r2SCAN gives IrLiMgO16Pt2Ru3 [#44] a magnetic moment of 0.00 μ_B/atom.
r2SCAN+rVV10 gives the (0001) AlAs3Ga2Ge3O18 surface [#149] (against: GaN) an ionization potential (semilocal DFT) of 9.59 eV and a semilocal electron affinity χ = E_vac − E_C of 6.70 eV.
r2SCAN+rVV10 predicts that Cs3F7Ti [#127] has a compression modulus of 30 GPa.
r2SCAN+rVV10 gives CsY3Hf2O9 [R-3m] a shear modulus of elasticity of 61 GPa and an E-modulus of 158 GPa.
r2SCAN predicts that CuNi9Te2TlZn8 [#119] has a volume per atom of 14.4 Å³ per atom.
the study of adsorption in HSE06 (starting from r2SCAN's structures) predicts that the (1 0 0) BeGeP2 surface [#122] (slab: large) has a CO adsorption energy (HSE06) of -0.98 eV.
r2SCAN gives MgPtRuTi [#216] an E_form of -0.77 eV atom⁻¹.
r2SCAN+rVV10 gives La3MgO [#221] an E_form of -1.33 eV atom⁻¹.
r2SCAN+rVV10 gives Cu2MoTe4 [#121] a magnetic moment of 0.00 μ_B/atom.
r2SCAN+rVV10 predicts that the (1 0 1) AgC2O2 surface [#14] has a surface formation energy of 0.39 J/m^2.
r2SCAN gives Al2Ru2Si [#107] a compression modulus of 213 GPa.
r2SCAN gives the (1 0 1) AgAu2InO6Sc2 surface [#12] a surface formation energy of 0.80 J/m^2.
r2SCAN+rVV10 gives F6Li2V [#148] a compression modulus of 30 GPa.
r2SCAN+U gives Co15MoO32Sr8 [#6] a shear modulus of elasticity of 40 GPa and an E-modulus of 104 GPa.
r2SCAN predicts that the (0 1 0) Cu2Mo4O13 surface [#2] has an ionisation energy of 6.75 eV.
r2SCAN+rVV10 predicts that MS2-lithium monoboride [#194] has a volume per atom of 11.1 Å³ per atom.
r2SCAN+rVV10 predicts that lanthanum oxybromide [#129] has a mass per unit volume of 6.13 g/cm³ and a cohesive energy of 6.19 eV atom⁻¹. In the lab, it shows a density of 6.11 g/cm³ (PbFCl type, X-ray density from lattice constants, X-ray diffraction).
r2SCAN predicts that Hg3NiPb [#166] has a volume per atom of 23.5 Å³ per atom.
r2SCAN predicts that MoNb3S8Tm [#194] (remark: 4f levels left out) has a theoretical min. direct gap of 0.65 eV.
r2SCAN+U predicts that double perovskite La2MnO6Ti has a magnetic moment of 0.00 μ_B/atom.
r2SCAN predicts that the (1 0 0) AlLa2O10Ta2Tl surface [#15] (remark: may be polar) has a surface formation energy of 1.34 J/m^2.
r2SCAN predicts that Mo2O7Zn [#205] has a mass per unit volume of 3.48 g/cm³, an energy relative to competing phases of 37 meV/atom and a cohesive energy of 5.24 eV atom⁻¹.
r2SCAN predicts that AgKLiS4Sb [#113] has an E_form of -0.76 eV atom⁻¹.
r2SCAN gives Ir32ZnAl31 [R3m] a mass per unit volume of 13.58 g/cm³, an energy relative to competing phases of 53 meV/atom, a cohesive energy of 6.29 eV atom⁻¹ and an electronic DOS g(E_F) of 0.18 per eV per atom.
r2SCANh predicts that AgMg23W7TcO48 [P1] has a theoretical E_g (with SOC) of 1.47 eV and an energy relative to competing phases of 84 meV/atom.
the study of a defect (r2SCAN+rVV10, along one configuration coordinate) predicts that a N-for-O substitution (NO) in OSe3Si [#144] has a width of the acceptor-related luminescence band at room temperature of 0.34 eV and a HR factor of the defect of 9.9.
r2SCAN with independent particles and HSEsol's gap, where absorption reaches 1 per μm predicts that Ga15PbSnSb15 [Cm] (gap: own, wavelength: 589, thickness: 500) (remark: by direct transitions alone, 0.22 eV above the indirect gap) has a threshold energy hν for an absorption coefficient of 1 per micron of 0.54 eV.
r2SCAN predicts that the (001) surface of YNi2Si2 [I4/mmm] (no spin) has a surface formation energy of 1.89 J/m^2.
r2SCAN+U predicts that magnesium pyrovanadate [#12] has a magnetic moment of 0.00 μ_B/atom.
r2SCAN+rVV10 predicts that IrOsS2SbTe [#29] has a mass per unit volume of 10.45 g/cm³, an energy relative to competing phases of 87 meV/atom and a cohesive energy of 5.03 eV atom⁻¹.
r2SCAN gives AlB2Fe2 [#141] a shear modulus of elasticity of 156 GPa and an E-modulus of 382 GPa. Measurements on AlB2Fe2 (Cmmm) find a shear modulus of 107.7 GPa (298 K, mechanical resonance) and a Young's modulus of 264.5 GPa (298 K, mechanical resonance).
r2SCAN predicts that I2O18Zn11 [#147] has a mass per unit volume of 5.94 g/cm³, an energy relative to competing phases of 104 meV/atom and a cohesive energy of 3.40 eV atom⁻¹.